Simulation summary

Cr1 Ge2 Li1 O6(001) (space group #15) (5.1 Å thin film) was studied in LDA+U, where its net spin moment equals 0.3 μ_B/atom.
Co4 Ru1 Zr5(101) (space group #123) (9.3 Å thin film) was studied in DFT-r2SCAN, where its net spin moment equals 0.4 μ_B/atom.
Within DFT-HSE06, scheelite ErCrO₄ is found to have a net spin moment of 0.7 μ_B/atom.
Within HISS, Ge1 Ni1 Rh2 (space group #225) (remark: doubtful: the cells may be in different spin or electronic states, so their differences needn't come from the stated change) is found to have a net spin moment of 0.4 μ_B/atom. Experimentally, it has a saturation moment per atom of 0.1425 μB (4.2 K, magnetization).
Within PBEsol+D4, the (001) surface of americium monophosphide (AmP) (space group #225) (11.3 Å thin film) is found to have a net spin moment of 3.0 μ_B/atom.
Within rSCAN, the (110) surface of Heusler Co2MnGa (space group Fm-3m) (8.0 Å film) is found to have a net spin moment of 1.3 μ_B/atom.
Within r2SCAN+rVV10, Fe1 Mn3 Ni4 (space group #139) (remark: doubtful: it relaxed to a cell whose proportions differ from the given one's by over 8%) is found to have a net spin moment of 2.3 μ_B/atom.
Within DFT-PBEsol, Cu3Au-type MnPt₃(311) (7.0 Å thin film) is found to have a net spin moment of 1.1 μ_B/atom.